| Formula | Symmetry | System | Method | Remark | Volume [Å³ per atom] | measured |
|---|---|---|---|---|---|---|
| Ga<sub>5</sub>InN<sub>6</sub> | Cm, #8 | - | GFN1-xTB (tight binding) | - | 14 | - |
| AlAs<sub>4</sub>Ga<sub>3</sub> | Cm, #8 | - | GFN1-xTB (tight binding) | - | 23 | - |
| AlIn<sub>5</sub>N<sub>6</sub> | Cm, #8 | at a pressure of 10 GPa | DFT (PBEsol) | - | 14 | - |
| CdPbSe<sub>2</sub> | R-3m, #166 | - | r2SCAN meta-GGA | - | 26 | - |
| SiGe | P63/mmc | - | GFN1-xTB (tight binding) | - | 19 | - |
| TaAl | R-3m | - | DFT-LDA | - | 16 | - |
| Al<sub>6</sub>NbW | Cmmm, #65 | - | DFT (PBEsol) | - | 15 | - |
| Tl | P6<sub>3</sub>/mmc, #194 | biaxial ε<sub>∥</sub> = -0.5%, (0001) plane | DFT (PBEsol) | doubtful: the k-mesh, or the interpolation on it, may be too coarse | 29 | unstrained Tl (P63/mmc): volume = 28.57 Å³/atom (297 K, diffraction) |
| ordered In0.5Ga0.25Al0.25N | No. 82 | - | GFN1-xTB (tight binding) | - | 15 | - |
| Ti3Al3C5 | P63/mmc | - | DFT (PBEsol) | - | 11 | - |
| CrMoN<sub>2</sub> | R-3m, #166 | - | SevenNet-l3i5 (machine-learned potential) | not the ground state; doubtful: it relaxed to a cell whose proportions differ from the given one's by over 8% | 9 | - |
| CdO<sub>3</sub>Zn<sub>2</sub> | Cm, #8 | +1.5% [100] uniaxial strain | DFT (PBE) | - | 14 | - |
| AsSe<sub>3</sub>Tl<sub>3</sub> | R3m, #160 | at a pressure of 1 GPa | WC | - | 27 | AsSe3Tl3 (R3m) at ambient pressure: volume = 28.50 Å³/atom (diffraction) |
| Cr3Si-type Nb<sub>3</sub>Sb | - | - | DFT (PBE) | - | 19 | volume = 18.19 Å³/atom (diffraction) |
| SnGePbSiO8 | Imm2 | - | r2SCAN meta-GGA | - | 11 | - |
| AlCa<sub>3</sub> | Fm-3m, #225 | - | r2SCAN meta-GGA | - | 31 | - |
| gamma-ClCu | - | biaxial ε<sub>∥</sub> = +1.5%, (110) plane | DFT (PBEsol) | - | 19 | unstrained ClCu (F-43m): volume = 19.90 Å³/atom (diffraction) |
| Ba<sub>2</sub>La<sub>2</sub>MnO<sub>6</sub> | I4/mmm, #139 | -0.5% [110] uniaxial strain | DFT (PBEsol) | - | 16 | - |
| N<sub>2</sub>SnZn | R3m, #160 | - | PBE+D3(BJ) | - | 14 | - |
| Ga<sub>2</sub>In<sub>2</sub>SeTe<sub>3</sub> | Fmm2, #42 | biaxial ε<sub>∥</sub> = -1.5%, (100) plane | RPBE | - | 32 | - |
| Al<sub>3</sub>Ni | I4/mmm, #139 | - | MACE-MPA-0 (machine-learned potential) | - | 14 | - |
| R-Nb<sub>2</sub>O<sub>5</sub> | - | biaxial ε<sub>∥</sub> = -2%, (001) plane | DFT-LDA | - | 13 | unstrained Nb2O5 (C2/m): volume = 14.64 Å³/atom (diffraction) |
| HfO<sub>4</sub>Sn | P2<sub>1</sub>/c, #14 | +3% [001] uniaxial strain | SevenNet-l3i5 (machine-learned potential) | - | 13 | - |
| HfO<sub>2</sub> | P4<sub>2</sub>/nmc, #137 | - | revPBE | - | 12 | HfO2 (P21/c): volume = 11.53 Å³/atom (diffraction) |
| Al<sub>2</sub>N<sub>6</sub>ScY<sub>3</sub> | Pmmm, #47 | - | r2SCAN meta-GGA | - | 12 | - |
| Mo<sub>3</sub>NbW | Fmm2, #42 | biaxial ε<sub>∥</sub> = -1%, (001) plane | DFT (PBEsol) | - | 16 | - |
| AlInSe<sub>3</sub> | R-3c, #167 | at a pressure of 2 GPa | DFT (PBE) | - | 23 | - |
| ClFeO<sub>3</sub>Sr<sub>2</sub> | P4/nmm, #129 | FM | DFT (PBEsol) | - | 15 | ClFeO3Sr2 (P4/nmm): volume = 15.72 Å³/atom (diffraction) |
| Cd<sub>2</sub>Hg<sub>3</sub>MgSe<sub>6</sub> | P3m1, #156 | +3% [1-100] uniaxial strain | PET-OMat-S (machine-learned potential) | - | 30 | - |
| rock salt MoN | - | - | TPSS | - | 10 | MoN (P63mc): volume = 10.01 Å³/atom (diffraction) |
| fcc Ir | Fm-3m, #225 | at a pressure of 3 GPa | revTPSS | - | 14 | Ir (Fm-3m) at ambient pressure: volume = 14.15 Å³/atom (diffraction) |
| Co<sub>3</sub>Fe<sub>5</sub> | C2/m, #12 | biaxial ε<sub>∥</sub> = +2.4%, (001) plane | MACE-MPA-0 (machine-learned potential) | - | 12 | - |